Computed values

manganese dioxide (MnO2) (P-31m) / r2SCAN+U / cell volume per atom: 9.0 Å³ per atom; vs experiment: MnO2 (P42/mnm): volume = 9.24 Å³/atom (diffraction)